Calculated properties

CoPt2Ni9 (P4/mmm) | MACE-MPA-0 (machine-learned potential) | Hill shear modulus 97.32 GPa | Young's modulus (Voigt–Reuss–Hill average) 254.2 GPa | C11 304.3 GPa | C12 175.7 GPa | C13 176.7 GPa | C33 301.0 GPa
IrGe (Pnma, #62), under an applied pressure of 9 GPa | rSCAN | electronic density of states near the Fermi level (within about 0.2 eV) 0.476 states/eV per atom
AlRuBi2O6 (R-3, #148), (0001)-plane biaxial strain: +0.5% | PBEsol | electronic density of states near the Fermi level (within about 0.2 eV) 0.444 states/eV per atom | electron spin polarization in an energy window around E_F -86.77 % | highest spin moment of any atom 0.721 Bohr magnetons | elastic strain energy 0.608 meV/atom | ⟨σ_∥⟩ (tension positive) 1.953 GPa
C7H9N (Fdd2, #43), under an applied pressure of 2 GPa | DD-r2SCANH | calculated bandgap 6.83 eV
NbAg3Se3Te (R3m, #160) | PBEsol | m_h* (harmonic average over directions) 0.531 m₀ | Hill shear modulus 12.47 GPa | Young's modulus (Voigt–Reuss–Hill average) 32.17 GPa | C11 44.10 GPa | C12 17.02 GPa
Hg3STe2 (Imm2, #44) | vdW-DF2 | Hill shear modulus 9.12 GPa | Young's modulus (Voigt–Reuss–Hill average) 24.76 GPa | Poisson's ratio (Hill) 0.358 | polycrystalline longitudinal sound velocity 2.487 km s⁻¹ | transverse sound velocity v_t of the polycrystalline aggregate 1.171 km s⁻¹ | Debye temperature derived from elastic moduli 117.7 K
face-centered cubic Ni | r2SCAN | unit-cell parameter a 3.478 Å | D_calc 9.267 g/cc | average nearest-neighbor distance ⟨d_NN⟩ 2.459 Å | minimum distance from Ni to its nearest neighbors 2.459 Å | longest center-to-vertex distance in the Ni coordination polyhedron 2.459 Å [experiment: a = 3.524 Å (fcc), density = 8.902 g/cm³ (at STP)]
Zn4BeS5 (R3m, #160) | PBEsol | formation enthalpy -0.84 eV atom⁻¹
Mo8Cu (I4/mmm, #139) | PBEsol | bulk elastic modulus 259 GPa
Ti3Cr2C2N3 (I4mm), at 12 GPa | r2SCAN | electronic density of states near the Fermi level (within about 0.2 eV) 0.252 states/eV per atom | electron spin polarization in an energy window around E_F 12.51 % | highest spin moment of any atom 2.722 Bohr magnetons
CeNi (Cmcm) | MACE-MPA-0 (machine-learned potential) (remark: doubtful: it relaxed to a cell whose proportions differ from the given one's by over 8%) | bulk elastic modulus 55 GPa [experiment: bulk modulus = 22 GPa (powder, 298 K, X-ray diffraction in a diamond anvil cell)]
C2N2O6S2 (C2/c) | optB88-vdW | calculated bandgap 3.76 eV
TiNb4C5 (R-3m, #166) | PET-OMat-S (machine-learned potential) | formation enthalpy -0.60 eV atom⁻¹
K2Ti4O9 (C2/m), at 16 GPa | r2SCAN | calculated bandgap 3.62 eV [experiment: K2Ti4O9 (C2/m) at ambient pressure: band gap = 3.54 eV (optical absorption edge)]
GaFe2C (P6_3/mmc, #194) | PBEsol (remark: not the ground state) | C13 163.6 GPa | C33 296.9 GPa | C44 72.90 GPa | highest spin moment of any atom 0.783 Bohr magnetons | Poisson's ratio (Hill) 0.353 | polycrystalline longitudinal sound velocity 6.126 km s⁻¹
Ga2In2MgSr (P-3m1, #164) | HSE06 (remark: doubtful: it includes the strain energy of another functional's geometry) | formation enthalpy -0.29 eV atom⁻¹